LuSeCl (F-43m, cubic) was studied in vdW-DF-C09 (remark: without LO-TO splitting), where its top optical phonon equals 200 cm-1.
Al5C3N (P63mc) (-3% biaxial strain in the (10-10) plane) was studied in DFT (PBEsol) (remark: doubtful), where its mean electronic relative permittivity equals 7.214 and its long-wavelength refractive index (mean over directions) equals 2.686.
Ruddlesden-Popper Ba2SnO4 (I4/mmm, tetragonal) was studied in PET-OMAD-S (machine-learned potential), where its volume equals 16.3 Å³/atom. In the lab, it shows a volume of 16.17 Å³/atom (diffraction).
Within vdW-DF3-opt2, Au2AgZn (P4/mmm, tetragonal) is found to have a volume of 16.5 Å³/atom.